C-polar (111) surface of zinc-blende SiC with a mixed monolayer (⅓ OLi, ⅔ H) under an applied strain of −1%; VASP (PBE) (remark: counted from the hydrogen-terminated face); added surface stress: 0.771 N/m
GaAlPSe in R3m; optB86b-vdW; density: 3.77 g/cm³
AgMg2InTe4 in P21/m; HSE06; calculated least direct gap: 1.15 eV
Th₃N₃H₂ in R3m; r²SCAN+rVV10; formation energy: -1.46 eV per atom
Si: the Si(001) surface with 2 Sn and 2 H added, structure 6077a4; r2SCAN; energy from the start: -0.69 eV
B2 LiMg in Pm-3m, face: (1 0 0); r2SCAN; share of the equilibrium shape on {100}: 27 %
Cu2GaAl2 in P-3m1, (10-11) surface; r2SCAN; surface energy: 1.20 J/m²
V₂Si₂O₉ in Pmn2₁; r2SCAN; density: 2.05 g/cm³; cohesive energy: 6.08 eV/atom
4H-SiC, doped with 10^16.1 cm⁻³ Be, grown at 2000 °C with anion share 1; HSE06 with charged-cell correction; acceptor level: 0.377 eV
LaSrSbTe in P4/mmm; r²SCAN+rVV10; magnetic moment: 0.00 μB per atom
K₆Cs₂₀Si₆O₂₅ in P1; r2SCAN; volume: 24.9 Å³ per atom
Ba₂Ge in Pnma, (001) facet; r²SCAN+rVV10; surface energy: 0.55 J/m²
PaYO₄ in I4₁/amd; r²SCAN+rVV10; density: 8.33 g/cm³; energy above competing phases: -157 meV/atom; cohesive energy: 7.84 eV/atom
ZrGaTe in P4/nmm; r²SCAN+rVV10; volume: 21.7 Å³ per atom
BaSi (barium monosilicide) in Pnma; r2SCAN; calculated band gap: 0.00 eV
Rh2(fumarate)(terephthalate)(dabco); our DFT code (PBE-D4); binding of CF4: 21.9 kJ/mol; binding of NF3: 16.9 kJ/mol; density: 1.03 g/cm³; largest sphere that passes: 5.6 Å
BiICl₂ in C2/m, (001) facet; optB86b-vdW; surface energy: 0.11 J/m²
InSb deformed to −0.4% strain; golden rule with model ε(q) on k·p from HSE with spin-orbit coupling, exact exchange interpolated by composition; log10 of the direct hole Auger coefficient Cp: -26.22 cm⁶/s
La2TiN2S2 in I4/mmm, no spin; r2SCAN; volume: 17.6 Å³ per atom
orthorhombic tantalum(V) nitride, compare: mixture; PBEsol; volume in PBEsol: 12.67 Å³ per atom; formation energy in PBEsol: -1.148 eV per atom; vs lab value: volume 12.82 Å³/atom (diffraction), formation enthalpy -849.8 kJ/mol (powder, high-temperature oxide melt drop solution calorimetry)
In2TeO6 in P321; HSE06+D3; volume: 12.1 Å³ per atom
CsAlF₄ (cesium tetrafluoroaluminate) in P6̄2m; PET-MAD corrected by r²SCAN, by classical dynamics (remark: an upper limit); log10 of F's tracer diffusion coefficient (or its upper limit) at 800 K in the perfect crystal, in dynamics under a potential corrected by DFT: -8.49 cm²/s; log ionic conductivity of F (or its upper limit) at 800 K in the perfect crystal: -3.53 log₁₀ of S/cm
SnCuTi in P6₃mc, (0001) facet; learned potential, on a structure that it relaxed and DFT didn't; adsorption energy of H by a learned potential, on a structure that it relaxed and DFT didn't: -0.40 eV; adsorption energy of CH3 by a learned potential, on a structure that it relaxed and DFT didn't: 0.09 eV; adsorption energy of H less that of CH3 by a learned potential, on a structure that it relaxed and DFT didn't: -0.50 eV
PbHf₂ in I4/mmm, (110) facet; r²SCAN+rVV10; work function: 4.18 eV